Computed values

[DFT (PBEsol)] BiCl3 [Pm-3m]: average volume per atom = 38.7 Å³ per atom; vs observed: BiCl3 (Pna21): volume 27.58 Å³/atom (diffraction)
[DFT (PBEsol)] Zr3TiN2 [Pm], -2.4% biaxial strain in the (010) plane: average volume per atom = 14.3 Å³ per atom
[DFT (PBEsol)] NbTaHf2C4 [Imma], Imma order with 46% unlike pairs: average volume per atom = 11.5 Å³ per atom
[rVV10] rhombohedral graphite (C) [R-3m], started as C2/m: average volume per atom = 8.9 Å³ per atom; vs observed: volume 8.74 Å³/atom (diffraction)
[MEAM (force field)] rock-salt TiC [Fm-3m], at 8 GPa: average volume per atom = 10.5 Å³ per atom; vs observed: TiC (Fm-3m) at ambient pressure: volume 10.13 Å³/atom (diffraction)
[DFT (PBE)] InNbCSn [P3m1], at 0.5 GPa: average volume per atom = 20.5 Å³ per atom
[PET-OMAD-S (machine-learned potential)] SnCuAuAg [P3m1], -1% biaxial strain in the (0001) plane: average volume per atom = 18.9 Å³ per atom
[r²SCAN+rVV10] BiNbLi2O6 [R3]: average volume per atom = 11.6 Å³ per atom
[PBE+D3(BJ)] Hf3ZrS8 [C2/m], +2% uniaxial strain along [001]: average volume per atom = 21.9 Å³ per atom
[DFT-LDA] Se [P3_121]: average volume per atom = 23.0 Å³ per atom; vs observed: volume 27.26 Å³/atom (diffraction)
[SevenNet-l3i5 (machine-learned potential)] SnHfZn2O6 [R3], -1% uniaxial strain along [0001]: average volume per atom = 11.8 Å³ per atom
[SevenNet-l3i5+D3(BJ) (machine-learned potential)] ilmenite-type MgSiO3: average volume per atom = 8.9 Å³ per atom; vs observed: volume 8.75 Å³/atom (diffraction)
[DFT (PBE)] Cu2HgAgLa4Sb8 [I-42m], -3% uniaxial strain along [001]: average volume per atom = 26.0 Å³ per atom
[DFT (PBEsol)] Cd5S4Se [R3m], +0.8% biaxial strain in the (10-10) plane: average volume per atom = 25.6 Å³ per atom
[PET-OMat-S (machine-learned potential)] AgGaMn6N2 [Fm-3m]: average volume per atom = 12.2 Å³ per atom
[PET-OMat-S (machine-learned potential)] cubic perovskite WLiO3 [Pm-3m]: average volume per atom = 12.3 Å³ per atom
[r²SCAN+SOC] BiPdLaSb [P4/nmm]: average volume per atom = 26.9 Å³ per atom
[PBE+D3(BJ)] AuP2SbSe6 [C2]: average volume per atom = 24.8 Å³ per atom
[DFT (PBEsol)] Pt2PdNiSi4 [Pm]: average volume per atom = 14.1 Å³ per atom
[AM05] Co6NbGe4Si2 [P-6m2]: average volume per atom = 12.1 Å³ per atom
[GFN1-xTB (tight binding)] SiSn [Fm-3m], -0.75% biaxial strain in the (001) plane: average volume per atom = 19.3 Å³ per atom
[DFT-LDA] NdLaO3 [P3m1], +0.8% biaxial strain in the (0001) plane: average volume per atom = 14.9 Å³ per atom
[DFT (PBE)] GaInAs2 [Cm]: average volume per atom = 26.6 Å³ per atom
[SevenNet-0 (machine-learned potential)] ScAlO3 [R3c], +1.5% biaxial strain in the (0001) plane: average volume per atom = 10.2 Å³ per atom; vs observed: unstrained ScAlO3 (Pnma): volume 9.30 Å³/atom (293 K, diffraction)
[DFT (PBE)] Ni4Co4Si3Ge [Pm], -2% uniaxial strain along [010]: average volume per atom = 11.0 Å³ per atom
[MACE-MPA-0 (machine-learned potential)] Zn2SeS [P6_3mc], P3m1 order with 50% unlike pairs: average volume per atom = 22.0 Å³ per atom
[PET-MAD-S 1.6 (machine-learned potential)] LiNaB2O4 [I-4], at 4.5 GPa: average volume per atom = 7.6 Å³ per atom
[DFT (r2SCAN)] delafossite TaAgN2: average volume per atom = 13.5 Å³ per atom
[DFT-LDA] gray As [R-3m], -1.2% uniaxial strain along [1-100]: average volume per atom = 20.4 Å³ per atom; vs observed: unstrained As (R-3m): volume 21.53 Å³/atom (diffraction)
[SevenNet-l3i5 (machine-learned potential)] CuPtGe2 [Pnnm]: average volume per atom = 16.8 Å³ per atom
[WC] Cu2In2Se3S [C2], +0.8% uniaxial strain along [010]: average volume per atom = 23.8 Å³ per atom
[DFT-LDA] CuNiTi [I4mm], +2% uniaxial strain along [110]: average volume per atom = 12.2 Å³ per atom